| compound | space group | case | theory | remark | volume [Å³ per atom] | experiment |
|---|---|---|---|---|---|---|
| Cu₂Ge | P4/nmm | - | LDA | - | 13.0 | - |
| Zr₂SnS₆ | P3̄m1 | - | r2SCAN+rVV10 | - | 22.9 | - |
| AgAlSe₂ | Amm2 | - | r2SCAN | - | 25.0 | AgAlSe2 (I-42d): volume = 23.83 Å³/atom (diffraction) |
| NbMoCo8Al2 | P3m1 | - | HSE06 | doubtful | 13.0 | - |
| TaNb₆Co₆ | R3̄m | biaxially strained by +1.5% in the (101̄0) plane | SevenNet-l3i5 (machine-learned potential) | - | 14.7 | - |
| C8H9NTe | P-1 | - | HSE06+D3 | - | 11.2 | - |
| CaHgPH | P63mc | - | LDA | - | 17.7 | - |
| Al2Co5Ni | I4/mmm | - | LDA | - | 10.6 | - |
| PbGe4O9 | C2 | - | SG4 | - | 12.7 | volume = 12.59 Å³/atom (diffraction) |
| MgPd₅Sn | P4/mmm | - | HSEsol | - | 16.4 | - |
| FePb2C6P6 | P-3 | - | LDA | - | 20.3 | - |
| KAgCl₃ | R3̄c | biaxially strained by -0.8% in the (0001) plane | r2SCAN | - | 25.4 | - |
| Ru₃Ir | Pmm2 | - | MACE-MPA-0 (machine-learned potential) | - | 14.0 | - |
| In₃GaAs₂Sb₂ | Pmm2 | uniaxial strain ε = +1% along [010] | r2SCAN | - | 30.4 | - |
| Ir₄Rh₅Ni | P4/mmm | uniaxial strain ε = -1.5% along [001] | MACE-MPA-0 (machine-learned potential) | - | 13.9 | - |
| SbAs₃Se₆ | P2₁/m | - | r2SCAN+D3(BJ) | - | 25.5 | - |